Crystal & Space group & Functional & Volume [Å³ per atom] & lab value \\
\hline
Hf$_{3}$ZrN$_{2}$S$_{2}$ & P3m1, trigonal & PBEsol & 14 & - \\
wurtz-kesterite Li$_{2}$ZnGeSe$_{4}$ & - & PET-MAD-S 1.6 (machine-learned potential) & 24 & volume = 23.15 Å³/atom (296 K, diffraction) \\